First-principles data

GdScPd (P-62m) was studied in PBE, where its formation energy from the elements equals -0.60 eV/atom. Within r2SCAN, CaGa2O4 (Cmcm) is found to have a theoretical bandgap of 3.32 eV. Within HSE06, BiCd2GaO6 (R3) is found to have a theoretical direct band gap of 1.21 eV. NaScO2 (P63/mmc) was studied in BEEF-vdW, where its formation energy from the elements equals -2.88 eV/atom. Cl|Si3|H at −1.5% strain with 20×10¹² holes per cm² was studied in VASP (PBE, rigid bands), where its Stark shift of Eg equals 19 meV. PmIr3Si2 (Imma) was studied in r2SCAN, where its average volume per atom equals 16.3 Å³ per atom. KIr2As2 (I4/mmm) was studied in r2SCAN, where its formation energy from the elements equals -0.54 eV/atom. titanite-type CaAlTaO5 was studied in r2SCAN, where its average volume per atom equals 12.6 Å³ per atom. In the lab, CaAlTaO5 (P21/c) shows a volume of 12.47 Å³/atom (170 K, diffraction). Within r2SCAN+U ΔSCF estimate, RbKSiF6 (F-43m) (site: Rb) is found to have an estimated energy gap from the Eu²⁺ 5d level to the bottom of the conduction band of 0.62 eV. B19 AuCd (Pmma) was studied in PBE, where its formation energy from the elements equals -0.18 eV/atom. In experiments on AuCd (phase not stated), the formation enthalpy is -0.201 eV/atom (298.15 K). Within r2SCAN, AcCu5 (Cmcm) is found to have a magnetic moment of 0.00 μB/atom. Within PBE, a (112)-oriented IrBe2B2 surface (I4/mmm) is found to have a workfunction of 4.79 eV. spinel CdAl2O4 (Fd-3m) was studied in r2SCAN, where its calculated density equals 5.21 g/cm^3, its E_compound − E_competing phases equals 28 meV/atom and its atomization energy per atom equals 5.50 eV/atom. Within the study of a defect in HSE06 (on r2SCAN's structures), a F-for-O substitution in rubidium orthosilicate (P4_2/nmc) is found to have a HSE06 donor level below the CBM of 0.52 eV, a defect acceptor ionization energy EA − EV calculated with HSE06 of 4.20 eV and an ionisation energy of the defect's deepest level with respect to the nearer band edge (HSE06) of 0.52 eV. Within vdW-DF3-opt2, PdS6Cl2 (P2_1/c) is found to have an average volume per atom of 26.2 Å³ per atom. Within r2SCAN, CsPb2F5 (I4/mcm) is found to have a formation energy from the elements of -2.61 eV/atom. The (101) surface of RaNi2As2 (I4/mmm) (no spin) was studied in r2SCAN, where its γ_surf equals 0.67 J/m2. beta-zirconium nitride bromide was studied in HSE06, where its theoretical direct band gap equals 3.05 eV. NaSrAlTeO6 (F-43m) was studied in HSE06, where its theoretical bandgap equals 3.20 eV. Within r2SCAN+rVV10, a (111)-oriented ScMoRu2 surface (Fm-3m) is found to have a workfunction of 3.39 eV. Within r2SCAN+rVV10, averaged at 300 K, TiSnO4 (Cmmm) is found to have an average hole effective mass of 1.70 m_e. Within r2SCAN+rVV10, AcAlN2 (P2_1/c) is found to have a calculated density of 7.57 g/cm^3, an E_compound − E_competing phases of 28 meV/atom and an atomization energy per atom of 5.82 eV/atom. Os/Ru(0001) at +2% strain, 275 °C, 10000 Pa was studied in RPBE (remark: counted from water less hydrogen), where its ΔE(O*) equals -0.21 eV. Within r2SCAN, HfO2: monoclinic HfO2 with 2 C and 2 F added, and 2 O removed, structure 67fd87 is found to have an energy relative to the starting structure of -1.26 eV. CaBe3O4 (Ama2) was studied in r2SCAN, where its theoretical direct band gap equals 4.80 eV. CsCl-type CaPd (Pm-3m) was studied in r2SCAN+rVV10, where its magnetic moment equals 0.00 μB/atom. Within r2SCAN, ZrFeAs (P-62m) is found to have a formation energy from the elements of -0.77 eV/atom. Within PBE, CuZn2Te3 (Cmc2_1) is found to have an average volume per atom of 28.1 Å³ per atom. Within r2SCAN, SrNb2O3(PO4)2 (Cm) is found to have an average volume per atom of 13.8 Å³ per atom. Within r2SCAN+rVV10, 1T-nickel ditelluride is found to have a theoretical bandgap of 0.00 eV. In experiments on NiTe2 (P-3m1), the band gap is 0 eV (a metal, no gap). Within r2SCAN+rVV10, UTaO5F (P2_1/m) is found to have a magnetic moment of 0.00 μB/atom. Within r2SCAN, Sr2InN (Cmcm) is found to have an average volume per atom of 26.1 Å³ per atom.